DFT results

When InAu₂Sb (#166) is calculated with PET-OMat-S (machine-learned potential) (remark: doubtful: it relaxed to a cell whose proportions differ from the given one's by over 8%), the volume per atom is 24 A^3/atom.
We ran r2SCAN meta-GGA on ordered Mg₀.₅Hg₀.₅Se (#12) and found that its formation enthalpy is -0.8 eV atom⁻¹.
When Cs₂AuAs (#63) is calculated with r2SCAN meta-GGA, the volume per atom is 37 A^3/atom.
Experiment gives In (I4/mmm) a volume of 26.02 Å³/atom (diffraction). When bcc In is calculated with PET-OMAD-S (machine-learned potential), the volume per atom is 26 A^3/atom.
We ran r2SCAN meta-GGA on BaMgPd₂Zn₂ (#164) (ε_biax = -0.5% in the (112̄0) plane) and found that its lowest ω_opt(Γ) (< 0 if imaginary) is 60.27 cm^-1.
We ran SOGGA on ordered Ge₀.₆₂₅Si₀.₃₇₅ (#215) (remark: without LO-TO splitting) and found that its highest-frequency Γ mode without LO–TO splitting is 402 cm^-1.
We ran r2SCAN meta-GGA on TiNiSi4 (R-3m) and found that its density of states within about 0.2 eV of the Fermi energy is 0.325 states/eV per atom, its directionally averaged bare plasma frequency is 3.255 eV, its (ρλ)_avg over directions is 21.66 10⁻¹⁶ Ω m² and its bulk resistivity × MFP, basal plane is 24.25 10⁻¹⁶ Ω m².
We ran HSE06 hybrid DFT on Sr₂H₂O₂ClBr (#156) (remark: without LO-TO splitting) and found that its highest-frequency Γ mode without LO–TO splitting is 3819 cm^-1.